Calculated properties

At the GW (G0W0@HSE06) level, silicon carbide (SiC) (#44) shows a theoretical minimum direct band gap of 2.749 eV. Measurements on SiC (cubic, F-43m) find a smallest direct gap of 6.0 eV (300 K).

At the evGW0@r2SCAN level, ordered GaTe₀.₅S₀.₅ (#164) (sheared by +6.75% between the [11̄00] and [0001] axes) shows a theoretical minimum direct band gap of 1.777 eV.

At the GW (G0W0@HSE06) level, LiNaO (#129) shows a theoretical minimum direct band gap of 4.645 eV.

According to HSE06 hybrid DFT, NOP (#9) ((001)-plane biaxial strain: +3%, cell clamped out of plane) has a theoretical minimum direct band gap of 6.996 eV.

According to WC, Al₄As₂NP (#115) has a theoretical minimum direct band gap of 0.661 eV.

At the r2SCAN meta-GGA level, chromium diphosphide (CrP₂) (#187) shows a theoretical minimum direct band gap of 0.221 eV.

At the DFT-LDA level, Se₂SnZn (#160) (P = 4 GPa) shows a theoretical minimum direct band gap of 0.531 eV.

According to PBE0, SnSi4 (R-3m) has a theoretical minimum direct band gap of 1.548 eV.

At the GLLB-SC level, H₆NaRuY (#216) shows a theoretical minimum direct band gap of 4.737 eV.

According to r2SCAN+rVV10, mercury(II) hexafluorosilicate (HgSiF₆) (#148) (in the HgGeF₆ lattice) has a theoretical minimum direct band gap of 3.942 eV.

At the HSE06 hybrid DFT level, orthorhombic indium vanadate (biaxial ε_∥ = -1.5%, (100) plane) shows a theoretical minimum direct band gap of 4.698 eV.

At the HSE06 hybrid DFT level, GePdSe₄ (#10) (remark: doubtful) shows a theoretical minimum direct band gap of 0.791 eV.

At the HSE06 hybrid DFT level, Cu₂HgSSe₃Ti (#8) shows a theoretical minimum direct band gap of 1.239 eV.

At the GGA-PBEsol level, As₂Cs₂HgNa₂ (#166) shows a theoretical minimum direct band gap of 0.775 eV.

At the HSE06 hybrid DFT level, ZnHgSe2 (P3m1) (on the lattice of CdHgSe2) shows a theoretical minimum direct band gap of 0.429 eV.

At the HSE06 hybrid DFT level, AgCuFr₂S₄Ti (#21) shows a theoretical minimum direct band gap of 3.167 eV.

At the HSE06+D3(BJ) level, O₂P (#5) shows a theoretical minimum direct band gap of 4.941 eV.

According to DD-RSH-CAM, Ba₂Br₂O₂Zn (#12) (in the Sr₂ZnO₂Br₂ lattice) has a theoretical minimum direct band gap of 7.031 eV.

At the mBEEF level, ordered YAgSe₁.₅S₀.₅ (#8) (P = 8 GPa) shows a theoretical minimum direct band gap of 1.940 eV.

According to DSH, NaRbS (P42/mmc) has a theoretical minimum direct band gap of 3.977 eV.

According to DFT-LDA, zinc cyanamide (ZnCN₂) (#166) has a theoretical minimum direct band gap of 3.171 eV.

At the HSE06 hybrid DFT level, silver gallium oxide (AgGaO₂) (#122) (+2.4% strain along [110], no Poisson relaxation) shows a theoretical minimum direct band gap of 1.796 eV, an E_strained − E_unstrained of 3.745 meV/atom and a σ (uniaxial, tension positive) of 3.494 GPa. When unstrained AgGaO2 (Pna21) is measured, the band gap is 2.2 eV (powder).

According to r2SCAN meta-GGA, ordered In₀.₇₅Al₀.₂₅Sb₀.₅As₀.₅ (#5) (P = 1.5 GPa) has a theoretical minimum direct band gap of 0.660 eV.

At the HSE06 hybrid DFT level, GePbSe₂Sn₂Te₂ (#6) (biaxial ε_∥ = +0.8%, (001) plane) shows a theoretical minimum direct band gap of 0.761 eV.